1. orthorhombic GeSi2O6 (C222, no. 21), +1% [001] uniaxial strain: DFT-PBE mean electron mass 0.54 electron masses
2. monoclinic Cd6S2SeTe3 (Cm, no. 8): Stillinger-Weber (force field) bulk modulus 49 GPa
3. orthorhombic WRuIrCo (Pmmm, no. 47), +1.5% [100] uniaxial strain: revPBE computed band gap 0.00 eV
4. trigonal Sn2S3Se (P3m1, no. 156): rev-vdW-DF2 volume 22.8 Å³ per atom
5. monoclinic InGa5P3Sb3 (Cm, no. 8): DFT-PBE (remark: doubtful: it includes the strain energy of another functional's geometry) energy of formation -0.19 eV per atom
6. Re3B (Cmcm), at 8 GPa: WC density of states within about 0.2 eV of the Fermi level 0.548 states/eV per atom
7. hexagonal GaB5N6 (P-62m, no. 189), biaxially strained by -1.6% in the (11-20) plane: rev-vdW-DF2 computed band gap 3.84 eV
8. rhombohedral Ba2Au3Sb3O8 (R32, no. 155), 7.5 GPa: DFT-PBE volume 15.6 Å³ per atom
9. Ba2CuCrF8 (Fmmm), +0.75% biaxial strain in the (100) plane: DFT-PBE net moment 0.38 μB per atom
10. trigonal HfSiC2 (P3m1, no. 156): DFT-PBEsol (remark: without LO-TO splitting) top optical phonon 855 cm⁻¹
11. hcp Ni (P63/mmc, no. 194): DFT-PBE (remark: doubtful: it includes the strain energy of another functional's geometry) energy relative to the fcc structure 28.34 meV/atom
12. rhombohedral Sc4Al3N7 (R-3m, no. 166), biaxially strained by +2% in the (0001) plane: DFT-r2SCAN mean electron mass 0.39 electron masses
13. calcite-type ZnCO3: DFT-PBEsol lattice constant a 4.665 Å, lattice constant c 14.88 Å, density 4.454 g/cm³, mean distance to the nearest neighbour 1.456 Å, shortest distance from C to its first shell of neighbours 1.293 Å, longest distance from C to its first shell of neighbours 1.293 Å [lab value: a = 4.653, c = 15.026 Å (smithsonite), density = 4.434 g/cm³ (smithsonite, from X-ray cell)]
14. tetragonal HfTiZr2O8 (I-42m, no. 121), biaxially strained by +3% in the (100) plane: DFT-PBEsol volume 11.3 Å³ per atom
15. orthorhombic CoAgSi2 (Pmc21, no. 26), biaxially strained by -2% in the (100) plane: DFT-PBEsol volume 13.6 Å³ per atom
16. Cu2SnS3 (Cc): DFT-PBE volume 20.6 Å³ per atom [lab value: volume = 20.06 Å³/atom (293 K, diffraction)]